Simulation summary

orthorhombic Tl3V2Cl7 in Cmmm, no. 65; r2SCAN+U+rVV10; total magnetic moment per atom: 0.00 Bohr magnetons per atom
tetragonal VPd9Cu2 in P4/mmm, no. 123; r²SCAN; total magnetic moment per atom: 0.00 Bohr magnetons per atom
tetragonal Cs4VCl6 in P4/mnc, no. 128; r2SCAN+U+rVV10; total magnetic moment per atom: 0.27 Bohr magnetons per atom
trigonal FeZnSb2 in P-3m1, no. 164; r²SCAN; total magnetic moment per atom: 0.00 Bohr magnetons per atom
hexagonal Ni2ZrGe in P6_3/mmc, no. 194; r²SCAN; total magnetic moment per atom: 0.07 Bohr magnetons per atom
monoclinic Sc2Zr3Al3 in Pm, no. 6; r²SCAN; total magnetic moment per atom: 0.00 Bohr magnetons per atom
NbFeNi2 in I4/mmm; r²SCAN; total magnetic moment per atom: 0.55 Bohr magnetons per atom
tetragonal Eu2RhAl4Ge2 in I4/mmm, no. 139; r²SCAN; total magnetic moment per atom: 0.00 Bohr magnetons per atom
trigonal Ni3Cu2Al in P-3m1, no. 164; r²SCAN; total magnetic moment per atom: 0.09 Bohr magnetons per atom
monoclinic Y4Fe3C5 in C2/m, no. 12; r²SCAN; total magnetic moment per atom: 0.00 Bohr magnetons per atom
orthorhombic Ba3Ca2 in Cmcm, no. 63; r²SCAN; total magnetic moment per atom: 0.02 Bohr magnetons per atom
triclinic TlHgV2Br8 in P1, no. 1; r2SCAN+U+rVV10; total magnetic moment per atom: 0.25 Bohr magnetons per atom
Mg4Mo3O12 in Pnma; r2SCAN+U; total magnetic moment per atom: 0.00 Bohr magnetons per atom
monoclinic VNiPd4 in C2/m, no. 12; r²SCAN; total magnetic moment per atom: 0.17 Bohr magnetons per atom
rhombohedral Mg3MnI8 in R-3m, no. 166; r2SCAN+U+rVV10; total magnetic moment per atom: 0.00 Bohr magnetons per atom
RaGdF5 in C2/c; r²SCAN; total magnetic moment per atom: 1.00 Bohr magnetons per atom
tetragonal Ti8In in I4/mmm, no. 139; r²SCAN; total magnetic moment per atom: 0.00 Bohr magnetons per atom
cubic Co2ZnGe in Fm-3m, no. 225; r²SCAN; total magnetic moment per atom: 0.00 Bohr magnetons per atom
cubic Co5RhS8 in F-43m, no. 216; r²SCAN; total magnetic moment per atom: 0.00 Bohr magnetons per atom
FeSnSbO6 in P-31c; r2SCAN+U; total magnetic moment per atom: 0.00 Bohr magnetons per atom
Sr8Ga2O in C2/m; r2SCAN+rVV10; total magnetic moment per atom: 0.01 Bohr magnetons per atom
tetragonal Ba2LaPt in P4/nmm, no. 129; r²SCAN; total magnetic moment per atom: 0.03 Bohr magnetons per atom
V6FeNi in Pm-3; r²SCAN; total magnetic moment per atom: 0.00 Bohr magnetons per atom
cubic LuNi4Au in F-43m, no. 216; r²SCAN; total magnetic moment per atom: 0.21 Bohr magnetons per atom
inverse Heusler Fe2RuSi; r²SCAN; total magnetic moment per atom: 1.30 Bohr magnetons per atom; vs measured: Fe2RuSi (Fm-3m): saturation moment per atom 1.218 μB (saturation magnetization at 5 K)
Sr2YCoO6 in I4/mmm; r2SCAN+U; total magnetic moment per atom: 0.00 Bohr magnetons per atom
VMo2CoP4 in P-3m1; r²SCAN; total magnetic moment per atom: 0.00 Bohr magnetons per atom
orthorhombic NbMnNi in Amm2, no. 38; r²SCAN; total magnetic moment per atom: 0.37 Bohr magnetons per atom
tetragonal ZrTiIn2 in P4/mmm, no. 123; r²SCAN; total magnetic moment per atom: 0.00 Bohr magnetons per atom
WCoNi4 in C2/m; r²SCAN; total magnetic moment per atom: 0.52 Bohr magnetons per atom
orthorhombic Ba2ZnUSe5 in Cmc2_1, no. 36; r2SCAN+rVV10; total magnetic moment per atom: 0.00 Bohr magnetons per atom
PdAs2O6 in P-31m; r²SCAN; total magnetic moment per atom: 0.00 Bohr magnetons per atom